tantalum osmium germanide (TaOsGe) in Ima2 by r2SCAN → net magnetization 0.00 μ_B/atom
UON in P4/nmm by r2SCAN → volume 12.7 Å³ per atom
LaVO3 in C2/c by r2SCAN+U+rVV10 → volume 12.0 Å³ per atom; vs observed: LaVO3 (Pnma): volume = 12.08 Å³/atom (diffraction)
Y3Sc3RuPd2 intermetallic in P-62m by PBE → volume 22.7 Å³ per atom
LaRh2O6 in P-31m by r2SCAN → ρ_calc 6.10 g/cc, energy above the lowest-energy combination of other phases 62 meV per atom, cohesive energy Ec 5.18 eV per atom
calcite-type gallium borate by PBE → volume 8.9 Å³ per atom; vs observed: volume = 8.53 Å³/atom (100 K, diffraction)
lithium bismuth iron oxide (Li2BiFe3O8) in R-3m by r2SCAN+U → volume 11.4 Å³ per atom
ordered Cs0.75Rb0.25Au in P-3m1 by HSEsol → volume 37.6 Å³ per atom
Cd2Mn3CrO8 in R-3 by r2SCAN → ρ_calc 5.78 g/cc, energy above the lowest-energy combination of other phases 13 meV per atom, cohesive energy Ec 4.64 eV per atom
CsBa2InPa2O9 in P-3m1 by r2SCAN → formation energy from the elements -3.19 eV per atom
BaBeNH in Pmc21 by PBE0 → formation energy from the elements -0.73 eV per atom
scandium nickel antimonide (Sc5Ni4Sb5) in I-4 by PBE → ρ_calc 6.28 g/cc, energy above the lowest-energy combination of other phases 19 meV per atom, cohesive energy Ec 4.68 eV per atom, density of states at the Fermi level 0.12 per eV per atom